Compound & Symmetry & Case & Theory & Remark & Result & measured \\
\hline
1T-NbTe₂ & P3̄m1, trigonal & external pressure of 1 GPa & optB86b-vdW & - & volume per atom 25.8 Å3/atom & NbTe2 (C2/m) at ambient pressure: volume = 26.20 Å³/atom (diffraction) \\
Cu₂ZnGeTe₄ & I4̄, tetragonal & - & hybrid DFT (HSE06) & - & calculated lowest direct band-gap energy E_dir 0.841 eV & - \\
Y3NiIn2Al3 & P-62m & - & DFT (r2SCAN) & - & room-temperature resistivity 28.1 μΩ cm & - \\
Ba₂CuZnGa₂ & P6̄m2, hexagonal & - & PET-OMAD-S (machine-learned potential) & - & elastic tensor component C44 12.74 GPa; Poisson's ratio νH in the Hill approximation 0.348; longitudinal acoustic velocity (polycrystalline average) 3.166 km/s; S-wave velocity of the polycrystalline material 1.528 km/s; elastic Debye temperature θD 170.8 K & - \\
SrN₃F & P2₁/m, monoclinic & - & PET-MAD-S 1.6+D3(BJ) (machine-learned potential) & - & ΔHf -1.48 eV atom⁻¹ & - \\
ordered InP₀.₅As₀.₂₅Sb₀.₂₅ & I4̄, tetragonal & - & AM05 & - & volume per atom 28.4 Å3/atom & - \\
VHfCN & P4/nmm, tetragonal & - & MACE-MPA-0 (machine-learned potential) & - & volume per atom 10.7 Å3/atom & - \\
Ba2CuAuO4 & P4/mmm & - & hybrid DFT (HSE06) & - & density of states N(E) averaged over approximately EF ± 0.2 eV 0.310 states/eV per atom; Hill-averaged shear modulus GH 28.83 GPa; Hill Young's modulus EH 70.15 GPa; elastic tensor component C11 81.30 GPa; elastic tensor component C12 0.72 GPa; elastic tensor component C13 26.15 GPa & - \\
Na₂MgZnSTe₂ & Cm, monoclinic & - & DFT (r2SCAN) & - & volume per atom 27.1 Å3/atom & - \\
Ti₂Hf₅C₇ & R3m, rhombohedral & - & DFT (PBEsol) & doubtful & hole effective mass (harmonic mean over directions) 1.137 m_e & - \\
CsHgInBr₆ & P312, trigonal & - & DFT (r2SCAN) & - & ΔHf -1.22 eV atom⁻¹ & - \\
LaCdGa2Al & I-4m2 & - & PET-OMat-S (machine-learned potential) & - & ΔHf -0.45 eV atom⁻¹ & - \\
Sc₃BiSe₄Cl₄ & Cm, monoclinic & - & mBEEF & doubtful: it includes the strain energy of another functional's geometry & ΔHf -1.71 eV atom⁻¹ & - \\
ordered Ta₀.₅Nb₀.₅PtPd₄ & C2/m, monoclinic & +4.5% [100] uniaxial strain, lateral dimensions fixed & CHGNet 0.3.0 (machine-learned potential) & without LO-TO splitting & highest Γ-point phonon frequency 135 cm^-1 & - \\
Ta3W4Ru & Pmm2 & - & OFR2 & - & volume per atom 16.4 Å3/atom & - \\
ordered Na₀.₅Li₀.₅BeBi & P3̄m1, trigonal & - & DFT (PBEsol) & - & ΔHf -0.04 eV atom⁻¹ & - \\
Y₂SbO₂ & I4/mmm, tetragonal & - & DFT (PBEsol) & - & volume per atom 19.1 Å3/atom & - \\
LaLiSTe & R3̄m, rhombohedral & ε_biax = +0.75% in the (101̄0) plane & DFT (r2SCAN) & - & minimum optical phonon frequency ω_min at the Γ point (imaginary modes negative) 52.93 cm^-1 & - \\
Ga₄BSb₅ & I4̄, tetragonal & - & PET-MAD-S 1.6 (machine-learned potential) & - & bulk elastic modulus 57 GPa & - \\
MgSc₂SnO₆ & R3, rhombohedral & - & DFT (PBEsol) & - & Hill-averaged shear modulus GH 77.94 GPa; Hill Young's modulus EH 202.2 GPa; elastic tensor component C11 291.4 GPa; elastic tensor component C12 138.4 GPa; elastic tensor component C13 102.2 GPa & - \\
CoAgGaSe2S & P1 & - & DFT (PBEsol) & not the ground state & net spin moment 0.38 μB/atom & - \\
ordered In₀.₇₅Ga₀.₂₅Se & R3m, rhombohedral & - & HISS & - & calculated lowest direct band-gap energy E_dir 1.451 eV & - \\
Zr₃RuPd₂Al₃ & P6̄2m, hexagonal & - & LAK & doubtful: it includes the strain energy of another functional's geometry & ΔHf -0.69 eV atom⁻¹ & - \\
CsZn₄BiAs₂ & P4/mmm, tetragonal & uniaxial strain ∥ [001]: +2% & DFT (LDA) & - & minimum optical phonon frequency ω_min at the Γ point (imaginary modes negative) -41.46 cm^-1 & - \\